Computed values

wurtzite gallium(III) phosphide in No. 186, (10-10) biaxial strain, ε∥ = +1.5%, ε⊥ = 0 by PBEsol => calculated direct band gap 1.231 eV [experiment: GaP (P63mc): band gap 2.19 eV (nanostructure, film, 10 K, photoluminescence excitation)]
Sr2SbCl in No. 166 by HSE12 => calculated direct band gap 1.819 eV, hole effective mass mh* harmonically averaged over directions 0.540 mₑ
AlCsSeS in No. 40, [001] axis strained uniaxially by -0.5% by r²SCAN50 => calculated direct band gap 6.462 eV, energy relative to the unstrained structure 0.032 meV atom⁻¹, uniaxial normal stress (compression negative) -0.058 GPa
cuprous cyanide in No. 183 by r²SCAN => calculated direct band gap 1.573 eV
ordered GaAs0.5Sb0.5 in No. 8, [100] axis strained uniaxially by +3% by mBEEF (remark: doubtful: the gap is so narrow that the bands may be crossed or inverted) => calculated direct band gap 0.040 eV [experiment: unstrained GaAs0.5Sb0.5 (alloy, F-43m): band gap 0.81 eV]
GaCdAsSe in No. 160 by DD-RSH-CAM => calculated direct band gap 1.095 eV
PdPtSn2S8 in P-1 by r²SCAN+D3(BJ) => calculated direct band gap 1.230 eV
monoclinic AgCNS by MN15 => calculated direct band gap 5.615 eV
rhombohedral Bi2Te3 in R-3m, -3% uniaxial strain along [11-20] by HSE06+D3(BJ) => calculated direct band gap 0.526 eV, energy relative to the unstrained structure 5.278 meV atom⁻¹, uniaxial normal stress (compression negative) -1.795 GPa [experiment: unstrained Bi2Te3 (R-3m): smallest direct gap 0.18 eV]
Sr2BaO3 in No. 164 by LDA => calculated direct band gap 2.642 eV
ordered AuBr0.5I0.5 in No. 113, uniaxial strain ∥ [110]: +1%, transverse dimensions constant by r²SCAN-L => calculated direct band gap 1.810 eV
AlB4N5 in I-4m2, at 5 GPa by GFN1-xTB (tight binding) => calculated direct band gap 4.053 eV